DFT results

* FeMnSSe, sheet, +2.4% in-plane uniaxial strain perpendicular to the shortest lattice vector: DFT-PBEsol (remark: doubtful) density of states within about 0.2 eV of the Fermi level 0.532 states/eV per atom, spin polarisation near the Fermi level 4.55 %, largest spin moment on one atom 2.500 μB, energy relative to the unstrained cell 0.978 meV/atom, uniaxial stress, positive in tension 0.484 N/m
* ordered Nb0.5Ta0.5Si (Pmm2): DFT-PBEsol density of states within about 0.2 eV of the Fermi level 0.378 states/eV per atom, mean Fermi velocity 6.389 10⁵ m/s
* NiNd2O4 (I4/mmm), -2% isotropic strain within the (110) plane: DFT-PBEsol density of states within about 0.2 eV of the Fermi level 1.833 states/eV per atom, spin polarisation near the Fermi level 91.34 %, largest spin moment on one atom 2.656 μB, energy relative to the unstrained cell 10.90 meV/atom, mean in-plane stress, positive in tension -6.795 GPa; vs experiment: unstrained NiNd2O4 (low-temperature tetragonal (LTT) Ruddlesden-Popper, P42/ncm): ordered moment = 3.2 μB (powder, for Nd, 1.5 K, earlier experiment)
* WZrN2 (P-6m2): LAK density of states within about 0.2 eV of the Fermi level 0.081 states/eV per atom
* ordered Sn0.5Ge0.5 (Imm2), biaxially strained by +2% in the (010) plane, cell otherwise fixed: DFT (r2SCAN) (remark: doubtful) density of states within about 0.2 eV of the Fermi level 0.090 states/eV per atom
* CuNd2O4 (I4/mmm): DFT (r2SCAN) density of states within about 0.2 eV of the Fermi level 1.220 states/eV per atom, spin polarisation near the Fermi level 93.67 %, largest spin moment on one atom 2.618 μB; vs experiment: ordered moment = 1.3 μB (for Nd, roughly, at 0.4 K, by neutron scattering, on a single crystal)
* PbMg2Ba (P4/mmm): DFT-PBEsol density of states within about 0.2 eV of the Fermi level 0.649 states/eV per atom, mean Fermi velocity 5.136 10⁵ m/s
* ordered Ge2.5Si1.5C (R3m), +1.5% isotropic strain within the (0001) plane: GFN1-xTB (tight binding) density of states within about 0.2 eV of the Fermi level 0.108 states/eV per atom
* Cd4SnS3Te2 (I4mm): DFT-PBE density of states within about 0.2 eV of the Fermi level 0.169 states/eV per atom
* SbVAs2I2 (P-6m2): DFT-PBE density of states within about 0.2 eV of the Fermi level 0.610 states/eV per atom, spin polarisation near the Fermi level 34.59 %, largest spin moment on one atom 0.941 μB
* bcc Nb: WC density of states within about 0.2 eV of the Fermi level 1.479 states/eV per atom, mean Fermi velocity 5.740 10⁵ m/s
* L10 FeNi: DFT (LDA) density of states within about 0.2 eV of the Fermi level 0.699 states/eV per atom, mean Fermi velocity 4.093 10⁵ m/s, spin polarisation near the Fermi level -33.48 %, largest spin moment on one atom 2.555 μB; vs experiment: Fe0.5Ni0.5 (alloy, Fm-3m): ordered moment = 2.6 μB (for Fe, neutron diffraction and magnetometry)
* Pd (Fm-3m): DFT (r2SCAN) density of states within about 0.2 eV of the Fermi level 2.146 states/eV per atom, mean Fermi velocity 2.792 10⁵ m/s
* Al5CuMoW (P4/mmm), -1.5% isotropic strain within the (110) plane: DFT-PBE (remark: doubtful) density of states within about 0.2 eV of the Fermi level 0.125 states/eV per atom
* TaHfSe4 (P2/m), +1.2% isotropic strain within the (100) plane: PBE+D3(BJ) density of states within about 0.2 eV of the Fermi level 0.358 states/eV per atom, energy relative to the unstrained cell 3.095 meV/atom, mean in-plane stress, positive in tension 1.785 GPa
* NbZrN2 (P4/mmm), -3.6% isotropic strain within the (110) plane: DFT-PBE density of states within about 0.2 eV of the Fermi level 0.408 states/eV per atom, mean Fermi velocity 8.544 10⁵ m/s, energy relative to the unstrained cell 68.39 meV/atom, mean in-plane stress, positive in tension -29.54 GPa